Computed values

compound & space group & method & mean atomic volume [Å³/atom] & experiment \\
\hline
ordered MnSb0.75As0.25 & P-6m2, #187 & PBE & 19.3 & - \\
In4AlP5 & R3m & PET-MAD-S 1.6 (machine-learned potential) & 24.6 & - \\
ordered Ba0.25Sr0.75SnO3 & Pmm2, #25 & PBEsol & 13.5 & - \\
CaKCO3F & P-6m2, #187 & PBEsol & 14.1 & volume = 14.32 Å³/atom (293 K, diffraction) \\
ordered AgMg2GaSe1.5S2.5 & P1, #1 & PBEsol & 23.0 & - \\
Ba4HgCdSn2 & R-3m & PET-MAD-S 1.6 (machine-learned potential) & 37.7 & - \\
BeSnAs2 & R3m & PBE & 22.9 & - \\
pyrite-type ruthenium ditelluride & - & PBEsol & 21.6 & volume = 21.75 Å³/atom (diffraction) \\
Au3Cu2BiIn2Sn & P3m1 & PET-OMAD-S (machine-learned potential) & 21.6 & - \\
indium (In) & P6_3/mmc, #194 & MACE-MPA-0 (machine-learned potential) & 27.4 & In (I4/mmm): volume = 26.14 Å³/atom (diffraction) \\
ordered K0.5Rb1.5FCl & Pm, #6 & PBE & 32.2 & - \\
ordered Al0.25In0.5Ga0.25Te & I222, #23 & PBEsol & 28.1 & - \\
bcc tantalum & - & MACE-MPA-0 (machine-learned potential) & 18.3 & volume = 18.06 Å³/atom (diffraction) \\
GeSi2 & I-4m2 & AM05 & 21.2 & - \\
Mg2Si2As3P & C2 & PET-OMat-S (machine-learned potential) & 23.3 & - \\
wurtzite gallium nitride & P6_3mc, #186 & PBEsol & 11.4 & volume = 11.52 Å³/atom (diffraction) \\